Computed values

At the r2SCAN level, trigonal ordered Ba₀.₅Sr₀.₅CaOS (P3m1) (with the lattice vectors of BaSrCd₂O₂S₂) (remark: without LO-TO splitting) shows a highest optical phonon frequency at Γ of 594 cm^-1.
At the r2SCAN+D4 level, KSrTlCl6 (P312) (remark: without LO-TO splitting) shows a highest optical phonon frequency at Γ of 243 cm^-1.
At the PET-OMat-S (machine-learned potential) level, SrAg2S2 (I41/amd) (remark: without LO-TO splitting) shows a highest optical phonon frequency at Γ of 329 cm^-1.
At the r2SCAN level, tetragonal Mn₂OSe (I-42d) (remark: not the ground state; without LO-TO splitting) shows a highest optical phonon frequency at Γ of 437 cm^-1.
At the PBEsol level, cubic NaLuRuH₆ (F-43m) (sheared by +4.5% between the [110] and [001] axes) (remark: without LO-TO splitting) shows a highest optical phonon frequency at Γ of 1867 cm^-1.
According to rVV10, Ti2Au (I4/mmm) (remark: without LO-TO splitting) has a highest optical phonon frequency at Γ of 297 cm^-1.
At the PBEsol level, Ta2NbMoP4 (P3m1) (remark: without LO-TO splitting) shows a highest optical phonon frequency at Γ of 425 cm^-1.
According to SevenNet-0 (machine-learned potential), TaRu5Si4 (P4/mmm) (+1.5% biaxial strain in the (110) plane, other dimensions held) (remark: without LO-TO splitting) has a highest optical phonon frequency at Γ of 322 cm^-1.
According to r2SCAN, BaSrMo2O8 (Pm) (-0.8% biaxial strain in the (100) plane) (remark: without LO-TO splitting) has a highest optical phonon frequency at Γ of 925 cm^-1. Measurements on unstrained BaSrMo2O8 (alloy, I41/a) find a highest zone-centre phonon of 892 cm⁻¹ (FT-Raman).
According to PBEsol, orthorhombic LaYPtGe (Amm2) (remark: without LO-TO splitting) has a highest optical phonon frequency at Γ of 178 cm^-1.
At the HSE06 level, hexagonal MgLi₅ (P-62m) (remark: without LO-TO splitting) shows a highest optical phonon frequency at Γ of 315 cm^-1.
At the r2SCAN level, Te (P3121) (+1% uniaxial strain along [0001], other dimensions held) (remark: without LO-TO splitting) shows a highest optical phonon frequency at Γ of 142 cm^-1. As measured, unstrained Te (P3221) has a highest zone-centre phonon of 141 cm⁻¹ (Raman at room temperature).
According to PBEsol, tetragonal LaTiAu₂Ga (I-4m2) (remark: without LO-TO splitting) has a highest optical phonon frequency at Γ of 212 cm^-1.
According to PBEsol, CaTa2O6 (P4/mmm) (remark: without LO-TO splitting) has a highest optical phonon frequency at Γ of 916 cm^-1.
At the MACE-MPA-0 (machine-learned potential) level, cubic RhMn (Pm-3m) (with the lattice vectors of RhGa) (remark: without LO-TO splitting) shows a highest optical phonon frequency at Γ of 201 cm^-1.
At the PBEsol level, trigonal CsMgSbBr₆ (P312) (under an applied pressure of 1.5 GPa) (remark: without LO-TO splitting) shows a highest optical phonon frequency at Γ of 265 cm^-1.